{"compound": "PdTiAs", "space_group": "#189", "method": "TPSS", "net magnetic moment μ [μB per atom]": 0.2}
{"compound": "ZnSr2NAs", "space_group": "#11", "method": "DD-RSH-CAM", "calculated bandgap [eV]": 1.7}
{"compound": "InAg2BO4", "space_group": "#82", "method": "DFT-PBEsol", "lowest ω_opt(Γ) (< 0 if imaginary) [cm-1]": 14.77}
{"compound": "Zn2SrN2", "space_group": "#164", "experiment": "band gap 1.6 eV (powder)", "method": "HSE06@PBE", "calculated bandgap [eV]": 1.8}